First-principles data

Al₂AsSb [R3m]; DFT (LDA) (remark: without LO-TO splitting); highest phonon wavenumber at q = 0 (without LO–TO splitting) 365 cm⁻¹
GeSiO₄ [I4₁/amd]; DFT-PBEsol (remark: without LO-TO splitting); highest phonon wavenumber at q = 0 (without LO–TO splitting) 978 cm⁻¹
Ga₇P₄As₃ [R3m]; PET-OMat-S (machine-learned potential) (remark: without LO-TO splitting); highest phonon wavenumber at q = 0 (without LO–TO splitting) 361 cm⁻¹
Cd₂SeTe [P3m1], 4 GPa; DFT-PBEsol (remark: without LO-TO splitting); highest phonon wavenumber at q = 0 (without LO–TO splitting) 207 cm⁻¹
VTaSiGe [Pmm2]; SevenNet-l3i5 (machine-learned potential) (remark: doubtful: it relaxed to a cell whose proportions differ from the given one's by over 8%; without LO-TO splitting); highest phonon wavenumber at q = 0 (without LO–TO splitting) 412 cm⁻¹
BN [Fmm2], -3.6% biaxial strain in the (010) plane, other dimensions held; GFN1-xTB (tight binding) (remark: without LO-TO splitting); highest phonon wavenumber at q = 0 (without LO–TO splitting) 1486 cm⁻¹; vs experiment: unstrained BN (hexagonal layered (h-BN), P63/mmc): highest zone-centre phonon 1365 cm⁻¹ (powder, Raman spectroscopy)
Ca₂RbCsI₆ [P4/mmm]; PET-OMat-S+D3(BJ) (machine-learned potential) (remark: without LO-TO splitting); highest phonon wavenumber at q = 0 (without LO–TO splitting) 190 cm⁻¹
MgZnO2 [C2/m], +3% uniaxial strain along [010], other dimensions held; DFT (r2SCAN) (remark: without LO-TO splitting); highest phonon wavenumber at q = 0 (without LO–TO splitting) 573 cm⁻¹
Al₃Ga₂NAs₄ [I4̄m2]; PET-OMat-S (machine-learned potential) (remark: without LO-TO splitting); highest phonon wavenumber at q = 0 (without LO–TO splitting) 464 cm⁻¹
WSiGe [P3₂12], +1.5% strain along the [0001] axis, no transverse cell relaxation; DFT (r2SCAN) (remark: without LO-TO splitting); highest phonon wavenumber at q = 0 (without LO–TO splitting) 342 cm⁻¹
NbAs [I41md]; DFT (r2SCAN) (remark: without LO-TO splitting); highest phonon wavenumber at q = 0 (without LO–TO splitting) 268 cm⁻¹; vs experiment: highest zone-centre phonon 268.2 cm⁻¹ (non-centrosymmetric body-centred tetragonal (NbAs type), single crystal, 300 K, polarized micro-Raman)
CuSbPI [P3m1]; PBE+D3(BJ) (remark: without LO-TO splitting); highest phonon wavenumber at q = 0 (without LO–TO splitting) 273 cm⁻¹
BiScO₃ (bismuth scandium oxide) [P3m1]; DFT-PBEsol (remark: without LO-TO splitting); highest phonon wavenumber at q = 0 (without LO–TO splitting) 523 cm⁻¹
LiNbO3-type zinc metatitanate [R3c]; DFT-PBEsol (remark: without LO-TO splitting); highest phonon wavenumber at q = 0 (without LO–TO splitting) 765 cm⁻¹
VCuTeSe [Pmm2]; MACE-MPA-0 (machine-learned potential) (remark: doubtful: it relaxed to a cell whose proportions differ from the given one's by over 8%; without LO-TO splitting); highest phonon wavenumber at q = 0 (without LO–TO splitting) 220 cm⁻¹
γ-CuTi-type AgZr, biaxially strained by -0.5% in the (100) plane; DFT-PBEsol (remark: without LO-TO splitting); highest phonon wavenumber at q = 0 (without LO–TO splitting) 215 cm⁻¹
B1 lithium chloride; r²SCAN+D3(BJ) (remark: doubtful; without LO-TO splitting); highest phonon wavenumber at q = 0 (without LO–TO splitting) 256 cm⁻¹; vs experiment: LiCl (Fm-3m): highest zone-centre phonon 201 cm⁻¹ (film, far-infrared transmission)
Sn2GeSi [Pmm2], -1% biaxial strain in the (001) plane; PET-OMat-S (machine-learned potential) (remark: without LO-TO splitting); highest phonon wavenumber at q = 0 (without LO–TO splitting) 327 cm⁻¹
K₄PCl [R3̄m]; DFT (LDA) (remark: doubtful: it relaxed to a cell whose proportions differ from the given one's by over 8%; without LO-TO splitting); highest phonon wavenumber at q = 0 (without LO–TO splitting) 239 cm⁻¹
FeCrSTe [P3m1]; SevenNet-l3i5 (machine-learned potential) (remark: doubtful: it relaxed to a cell whose proportions differ from the given one's by over 8%; without LO-TO splitting); highest phonon wavenumber at q = 0 (without LO–TO splitting) 373 cm⁻¹
Al₂WTi [Pmmm]; EAM (force field) (remark: without LO-TO splitting); highest phonon wavenumber at q = 0 (without LO–TO splitting) 280 cm⁻¹
Cd₃S₂Se [P3̄m1]; PET-OMAD-S (machine-learned potential) (remark: without LO-TO splitting); highest phonon wavenumber at q = 0 (without LO–TO splitting) 248 cm⁻¹
NiAg9 [P-6m2]; MACE-MPA-0 (machine-learned potential) (remark: without LO-TO splitting); highest phonon wavenumber at q = 0 (without LO–TO splitting) 186 cm⁻¹
Mg₂CsRbF₆ [P4/mmm]; PET-MAD-S 1.6 (machine-learned potential) (remark: without LO-TO splitting); highest phonon wavenumber at q = 0 (without LO–TO splitting) 434 cm⁻¹